crystal  space group  case  method  remark  average volume per atom [Å3/atom]  observed
C7H5P  Pc  at 1 GPa  HSE06+D3  -  11  -
C10H12N2O8S2  P-1  -  r²SCAN+D3(BJ)  -  10  volume = 10.53 Å³/atom (diffraction)
Ta2WMoN4  P3m1  at 8 GPa  DFT-r2SCAN  -  10  -
magnesium tin nitride (MgSnN2)  Cm  -  TPSS  -  14  -
Zn4SeTe2S  Cm  +0.8% uniaxial strain along [001]  optB88-vdW  -  25  -
Sc5HfLi4  P4/mmm  -  DFT-r2SCAN  -  22  -
Nb5Ag2  I4/mmm  +1.2% biaxial strain in the (110) plane  PET-OMat-S (machine-learned potential)  -  18  -
Ge6Se5Te  C2/m  -  DFT-r2SCAN  -  23  -
MnWC2  P63/mmc  -  DFT (LDA)  -  9  -
xenon (Xe)  Fm-3m  started as fcc  rVV10  -  54  -
MgMnGe  P4/nmm  -  DFT-r2SCAN  doubtful  18  volume = 17.14 Å³/atom (diffraction)
Ti6C3S2  C2/m  -  DFT-r2SCAN  -  13  -
W2CoPd4Cu  P4/mmm  -  SevenNet-0 (machine-learned potential)  -  14  -
SrLaPt2P2  P-3m1  -2% biaxial strain in the (0001) plane  DFT-r2SCAN  -  21  -
Sc6CuAuAl4  I4/mmm  -  HSEsol  -  19  -
C26H26S2  P-1  at 4 GPa  rVV10  -  8  C26H26S2 (P-1) at ambient pressure: volume = 9.44 Å³/atom (120 K, diffraction)